{"formula": "wurtzite zinc(II) sulfide", "case": "-3% equibiaxial strain in (11-20)", "measured": "unstrained ZnS (F-43m): highest zone-centre phonon 278 cm⁻¹ (at 16 K, by Raman scattering)", "xc": "Stillinger-Weber (force field)", "remark": "without LO-TO splitting", "ω_max(Γ) [cm^-1]": 482}
{"formula": "MgCeNi2P2", "sg": "P-3m1, #164", "xc": "RPA@r2SCAN", "ΔHf [eV per atom]": -0.96}